Crystal; Symmetry; System; observed; Functional; Volume [Å3/atom]
BZO; I4/mcm, tetragonal; under biaxial strain of +1.5% in the (001) plane; unstrained BaZrO3 (Pm-3m): volume 14.73 Å³/atom (diffraction); DFT (PBEsol); 14.9
dimolybdenum nitride; P63/mmc, hexagonal; -; Mo2N (I41/amd): volume 11.76 Å³/atom (diffraction); r²SCAN-L; 12.1
W3VCN3; Amm2, orthorhombic; -; -; r²SCAN+SOC; 9.8
Cu3AsTe4; I-42m, tetragonal; uniaxial strain ε = -2% along [100]; -; PET-OMat-S (machine-learned potential); 27.1
Cd2SiSeS3; P1; -; -; HSE06 hybrid DFT; 24.4
Sc2Ga3N5; Imm2; -; -; DFT (PBEsol); 12.5
Cr2LaSiGeC; P4mm, tetragonal; -; -; MACE-MPA-0 (machine-learned potential); 15.1
TlLi3; Fm-3m, cubic; under biaxial strain of -0.5% in the (111) plane; unstrained TlLi3 (Fm-3m): volume 18.55 Å³/atom (diffraction); PET-OMAD-S (machine-learned potential); 17.7